Calculated properties

1. SnCs2Br2I4 (space group Imm2): LAK calculated band gap 0.92 eV [experiment: SnCs2Br2I4 (alloy, Fm-3m): optical gap = 1.4 eV (film, UV-vis-NIR absorption edge)]
2. Fe2PBr (space group R-3m), at 9 GPa: revTPSS calculated band gap 0.00 eV
3. ordered Ga0.5Al0.5Sb (space group R3m): HSE06@PBE calculated band gap 1.07 eV
4. Sr3HfTi2O9 (space group P4/mmm), +1.6% biaxial strain in the (110) plane, other dimensions held: HSE06 calculated band gap 3.13 eV
5. Al4Ga2AsPSb4 (space group P3m1): PBE0@PBE calculated band gap 1.31 eV
6. titanium ruthenium aluminum carbide (Ti5RuAlC3) (space group R3m), +1% uniaxial strain along [0001]: r2SCAN calculated band gap 0.00 eV
7. niobium zirconium oxide (Nb3ZrO8) (space group I-42m): PBEsol calculated band gap 0.00 eV
8. Zn3PbSe2Te2 (space group Cm), +2.4% biaxial strain in the (010) plane: LAK calculated band gap 1.47 eV
9. VTiGe2Si2 (space group F222): r2SCAN+rVV10 calculated band gap 0.00 eV
10. TiWS3Se, atomically thin sheet: HSE03 calculated band gap 0.00 eV
11. Al3PAs2 (space group P3m1), at 2 GPa: GW (G0W0@LDA) calculated band gap 1.81 eV
12. LiPdCu (space group Imma), on the lattice of LiAuCu: LAK calculated band gap 0.00 eV